Benchmark for orthoferrite YbFeO3

### Net moment
| source | value | notes |
|---|---|---|
| expt. | 0.009 μB | saturation moment per atom, orthoferrite, in a saturating field, weak ferromagnetic moment of canted antiferromagnet |
| DFT-LDA | 0.402 μB/atom | calculated |
| PBE+U | 0.2 μB/atom | calculated |
| revPBE+D3 | 0.742 μB/atom | calculated |
| RPBE | 0.104 μB/atom | calculated |
| PBE+D3 | 0.728 μB/atom | calculated |
| DFT (PBE) | 0.752 μB/atom | calculated |
| DFT (PBEsol) | 0.694 μB/atom | calculated |
| r2SCAN+U | 0 μB/atom | calculated |

### Density
| source | value | notes |
|---|---|---|
| expt. | 8.35 g/cm³ | orthorhombic |
| DFT (r2SCAN) | 8.4 g/cm³ | calculated |
| r2SCAN+U | 8.33 g/cm³ | calculated |

### Band gap
| source | value | notes |
|---|---|---|
| expt. | 2.1 eV | optical gap, orthorhombic |
| r2SCAN+rVV10, corrected for spin-orbit coupling | 0.24 eV | calculated |
| revPBE+D3 | 0.00 eV | calculated |
| HSE06+D3 | 3.65 eV | calculated |
| hybrid DFT (HSE06) | 3.66 eV | calculated |
| DFT (PBEsol) | 0.00 eV | calculated |
| r2SCAN+U, corrected for spin-orbit coupling | 0.51 eV | calculated |
| DFT-LDA | 0.00 eV | calculated |
| HSEsol | 3.54 eV | calculated |
| B3LYP | 3.26 eV | calculated |
| BLYP | 0.00 eV | calculated |
| PBE+D3 | 0.00 eV | calculated |
| DFT (r2SCAN) | 0.16 eV | calculated |
| PBE0 | 4.43 eV | calculated |
| DFT (PBE) | 0.00 eV | calculated |

### Volume
| source | value | notes |
|---|---|---|
| expt. | 11.01 Å³/atom | diffraction |
| r2SCAN+U | 11.04 Å³/atom | calculated |
| r2SCAN+D4 | 10.87 Å³/atom | calculated |
| DFT (r2SCAN) | 10.94 Å³/atom | calculated |
| DFT-LDA | 9.6 Å³/atom | calculated |
| revPBE+D3 | 10.6 Å³/atom | calculated |
| hybrid DFT (HSE06) | 11.01 Å³/atom | calculated |
| DFT (PBE) | 10.75 Å³/atom | calculated |
| B3LYP | 11.31 Å³/atom | calculated |
| PBE+D3 | 10.55 Å³/atom | calculated |
| BLYP | 11.55 Å³/atom | calculated |
| r2SCAN+D3 | 10.85 Å³/atom | calculated |
| DFT (PBEsol) | 10.23 Å³/atom | calculated |
| PBE0 | 11.01 Å³/atom | calculated |
| PBE+U | 11.39 Å³/atom | calculated |